Ta3Nb2Ru5 (P4/mmm) was studied in PET-MAD-S 1.6 (machine-learned potential) (remark: doubtful: it relaxed to a cell whose proportions differ from the given one's by over 8%), where its elastic stiffness coefficient c44 equals 65.20 GPa, its Poisson's ratio from the Hill-averaged bulk and shear moduli equals 0.418, its longitudinal sound velocity vl (polycrystalline) equals 4.380 km s⁻¹, its polycrystalline transverse sound velocity equals 1.643 km s⁻¹ and its Debye temperature from elastic constants equals 221.4 K.
Within DFT-PBEsol, L11 NiCu (R-3m) (at 6 GPa) is found to have a relative volume variation of -2.790 %.
Within PET-OMat-S (machine-learned potential), cubic LaAlO3 (Pm-3m) (+1.5% biaxial strain in the (110) plane) is found to have a V/N of 11.3 A^3/atom. Experiment gives unstrained LaAlO3 (Pm-3m) a volume of 11.11 Å³/atom (diffraction).
Within DFT-PBEsol, 2H-zinc sulfide (under uniaxial strain of -2.4% in the [11-20] direction) is found to have an effective mass of electrons of 0.17 m_0. In experiments on unstrained ZnS (P63mc), the electron mass is 0.28 m_e (experimental value quoted from Madelung's 1992 compilation).